When LiCl (Fm-3m) is measured, the formation enthalpy is -97.7 kcal/mol (single crystal, 298 K). When B1 LiCl is calculated with PBE, the E_form is -1.97 eV/atom.
When Fe₂Rh₃In in P-3m1 (-0.5% biaxial strain in the (11-20) plane) is calculated with PBEsol, the a-axis lattice constant is 4.276 Å, the c-axis length is 5.296 Å, the mass density is 10.55 g/cm^3, the average nearest-neighbour interatomic distance is 2.566 Å, the shortest center-to-vertex distance in the Rh coordination polyhedron is 2.534 Å and the distance from Rh to its farthest first-shell neighbor is 3.183 Å.
When TaCo2Al in P4/mmm is calculated with PBE, the C13 is 149.4 GPa, the C33 is 299.1 GPa, the C44 is 115.0 GPa, the Drude ħω_p (rms average over x, y and z) is 5.080 eV, the free-carrier plasma energy in the ab plane is 4.901 eV and the Drude plasma energy ħω_p along the c axis is 5.421 eV.
We ran PBE on Pd₃Ni₅Si₈ in Cm (+1.5% uniaxial strain along [001]) and found that its theoretical band gap is 0.00 eV.
When GeC₃ in P-4m2 is calculated with PBEsol, the E_form is 0.84 eV/atom.
We ran r²SCAN on tetragonal Ruddlesden-Popper Sr₃Hf₂O₇ (+1.6% biaxial strain in the (001) plane) and found that its V/N is 15.0 Å3/atom.
We ran PBEsol on V₂Nb₃Ta₂C₇ in R3m and found that its V/N is 10.4 Å3/atom.
We ran r²SCAN on Cu₃Al in P4/mmm (-1.5% uniaxial strain along [001]) and found that its DOS within ~0.2 eV of E_F is 0.294 states/eV per atom and its average Fermi velocity is 10.67 10⁵ m/s.
Experimentally, unstrained Fe3N (P6322) has a density of 7.36 g/cm³. Experimentally, unstrained Fe3N (ε, P6322) has a = 4.7, c = 4.38 Å. When ε-Fe₃N (-1% biaxial strain in the (11-20) plane) is calculated with PBEsol, the a-axis lattice constant is 4.555 Å, the c-axis length is 4.221 Å, the mass density is 7.873 g/cm^3, the average nearest-neighbour interatomic distance is 1.869 Å, the shortest center-to-vertex distance in the Fe coordination polyhedron is 1.868 Å and the distance from Fe to its farthest first-shell neighbor is 1.881 Å.
When CuGaSe2 (I-42d) is measured, the volume is 21.76 Å³/atom (293 K, diffraction). We ran PBE on chalcopyrite CuGaSe2 in I-42d and found that its V/N is 22.6 Å3/atom.
When a 2D sheet of GeSe is calculated with PBE, the VBM depth below vacuum is 4.52 eV.
Measurements on SiS2 (I-42d) find a volume of 21.34 Å³/atom (diffraction). We ran PET-OMAD-S (machine-learned potential) on SiS₂ in P4₂/mnm and found that its V/N is 17.2 Å3/atom.
When W2MoCrN4 in P-3m1 is calculated with vdW-DF-cx (remark: doubtful: the average over energy may be far from the value at the Fermi level itself, and can even change the other way), the DOS within ~0.2 eV of E_F is 0.467 states/eV per atom.
We ran PBE on Zr₃CN in R3c (+1.2% biaxial strain in the (0001) plane) and found that its DOS within ~0.2 eV of E_F is 0.793 states/eV per atom, its ΔE vs. the undeformed cell is 5.047 meV atom⁻¹ and its mean in-plane stress σ_∥ (positive = tensile) is 4.409 GPa.
We ran PBEsol on Ga₃AlN₂As₂ in P-4m2 and found that its mass density is 5.411 g/cm^3, its average nearest-neighbour interatomic distance is 2.143 Å, its a-axis lattice constant is 3.623 Å, its c-axis length is 9.681 Å and its average distance from the N site to its 4 nearest neighbors is 2.020 Å.
We ran r²SCAN on Heusler MgNi₂In in Fm-3m (+1.5% biaxial strain in the (001) plane) (remark: doubtful: it includes the strain energy of another functional's geometry) and found that its ΔE vs. the undeformed cell is 3.798 meV atom⁻¹.
We ran LDA on TiSi₃O₈ in C2/m (remark: doubtful) and found that its average electron effective mass is 2.32 m0.
Measurements on unstrained CuCrS2 (R3m) find a = 3.48, c = 18.697 Å (synchrotron powder diffraction). We ran r²SCAN on CuCrS₂ in R3m (+3% biaxial strain in the (0001) plane) and found that its a-axis lattice constant is 3.617 Å, its c-axis length is 18.02 Å, its mass density is 4.384 g/cm^3, its average nearest-neighbour interatomic distance is 2.296 Å, its shortest center-to-vertex distance in the S coordination polyhedron is 2.191 Å and its distance from S to its farthest first-shell neighbor is 2.539 Å.
We ran rev-vdW-DF2 on ScGe₂SbSe₅ in P3m1 and found that its hole eff. mass (directional harmonic avg.) is 0.847 m0.
In experiments on ZnTe (F-43m), the band gap is 2.26 eV (cubic, 300 K). We ran GW (G0W0@PBE) on zincblende ZnTe and found that its theoretical band gap is 2.27 eV.
When BiScSb2Te6 in R3m is calculated with r2SCAN+D3(BJ), the E_form is -0.48 eV/atom.
We ran PBE on PbNbO₃ in Pm-3m and found that its V/N is 13.6 Å3/atom.
When InB₅N₆ in Cm is calculated with rev-vdW-DF2, the average electron effective mass is 0.50 m0.
We ran MACE-MPA-0 (machine-learned potential) on Ni4TiSnO8 in F-43m (remark: not the ground state) and found that its V/N is 11.0 Å3/atom.